1. NaFeO3 [R-3c]: LDA (remark: not the ground state) largest spin moment on one atom 1.937 μB
2. NaCeS2 [R-3m]: PBEsol+SOC largest spin moment on one atom 0.860 μB, largest orbital moment on one atom, in size 0.737 μB
3. MgNiO2 [Pmmm]: N12 largest spin moment on one atom 1.208 μB
4. Cu2NiPt [P4/mmm], on the lattice of Cu2NiCo: PBEsol+SOC largest spin moment on one atom 0.000 μB
5. Cr2Se3 [R-3c]: rSCAN largest spin moment on one atom 3.176 μB; vs experimental value: Cr2Se3 (R-3): ordered moment 2.6 μB (for Cr, 6.5 K, quoted from the magnetic structure study of Adachi et al.)
6. CsLiMnTe2 [I-4m2], +1.6% biaxial strain in the (001) plane: PBEsol (remark: not the ground state) largest spin moment on one atom 4.354 μB, energy relative to the unstrained cell 2.011 meV/atom, mean in-plane stress, positive in tension 0.639 GPa
7. CsOsF6 [R-3], +3% uniaxial strain along [1-100], other dimensions held: GAM largest spin moment on one atom 2.206 μB, energy relative to the unstrained cell 1.292 meV/atom, uniaxial stress, positive in tension 0.674 GPa
8. La2InFeO6 [R-3]: HSE06 (remark: not the ground state) largest spin moment on one atom 4.171 μB
9. NiRhF6 [R-3]: HSE06 largest spin moment on one atom 1.789 μB
10. MnTe [Cmc2_1]: MN15-L largest spin moment on one atom 4.521 μB; vs experimental value: MnTe (NiAs type, P63/mmc): ordered moment 5 μB (for Mn)
11. AgCuF6 [R-3], -1.2% biaxial strain in the (11-20) plane: r2SCAN+SOC largest spin moment on one atom 0.979 μB, largest orbital moment on one atom, in size 0.112 μB
12. CaFeOS [Cmc2_1]: r2SCAN+rVV10 largest spin moment on one atom 3.080 μB
13. TiNb2CN2 [P3m1]: r2SCAN+SOC largest spin moment on one atom 0.434 μB, largest orbital moment on one atom, in size 0.008 μB
14. LiLu2RuO6 [P2_1/c], -2.4% uniaxial strain along [010]: PBEsol largest spin moment on one atom 1.621 μB, energy relative to the unstrained cell 3.299 meV/atom, uniaxial stress, positive in tension -4.077 GPa
15. CrTiSi3C5 [P3m1], +1% biaxial strain in the (0001) plane, other dimensions held: r2SCAN largest spin moment on one atom 1.963 μB, energy relative to the unstrained cell 3.440 meV/atom, mean in-plane stress, positive in tension 4.886 GPa
16. Cs2MoF5 [P4/mmm], -1.5% biaxial strain in the (001) plane: r2SCAN+D3(BJ)-ATM (remark: not the ground state) largest spin moment on one atom 1.936 μB, energy relative to the unstrained cell 1.235 meV/atom, mean in-plane stress, positive in tension -0.601 GPa
17. SrMoF6 [P312]: HLE17 largest spin moment on one atom 1.825 μB
18. Mg3Mn3Se4Te2 [P3m1], +1% biaxial strain in the (0001) plane: PBEsol (remark: not the ground state) largest spin moment on one atom 4.366 μB, energy relative to the unstrained cell 1.162 meV/atom, mean in-plane stress, positive in tension 0.685 GPa
19. BaSrIrNiO6 [F-43m]: vdW-DF-C09 largest spin moment on one atom 1.675 μB
20. MnSiO3 [R-3]: PBEsol largest spin moment on one atom 4.093 μB
21. AcCuTeO6 [P312], +3.6% shear strain between [11-20] and [0001]: PBEsol0 largest spin moment on one atom 1.020 μB
22. CoPtF6 [R-3], at 3 GPa: HISS largest spin moment on one atom 2.746 μB
23. TiCrNiAl [F-43m], -2.4% uniaxial strain along [001]: LAK largest spin moment on one atom 3.746 μB
24. NiWO4 [P2/c], +1.5% biaxial strain in the (100) plane: HSE06 (remark: not the ground state) largest spin moment on one atom 1.762 μB, energy relative to the unstrained cell 4.171 meV/atom, mean in-plane stress, positive in tension 4.216 GPa; vs experimental value: NiWO4 (P2/c): ordered moment 2.25 μB (for Ni, by neutron diffraction, on a single crystal)